Computed values

Cu2NiZn (P4/mmm, No. 123), at a pressure of 4.5 GPa
functional: GGA-PBEsol
mean atomic volume: 11 Å^3/atom
lab value: Cu2NiZn (P4/mmm) at ambient pressure: volume 12.01 Å³/atom (diffraction)

ScSe2Te2V (P-6m2, No. 187), (0001) in-plane biaxial strain of +2%
functional: PBE+D3(BJ)
mean atomic volume: 24 Å^3/atom

hollandite O8RbRu4, (001) in-plane biaxial strain of +2.4%
functional: GGA-PBEsol
density of electronic states g(E) within roughly 0.4 eV on either side of the Fermi level: 0.709 states/eV per atom
E_strained − E_unstrained: 8.436 meV/atom
mean in-plane stress (negative in compression): 4.900 GPa

erniggliite (As2S6SnTl2), (0001) in-plane biaxial strain of -1.2%
functional: r²SCAN
ε_⊥ (normal to the (0001) plane): 0.989 %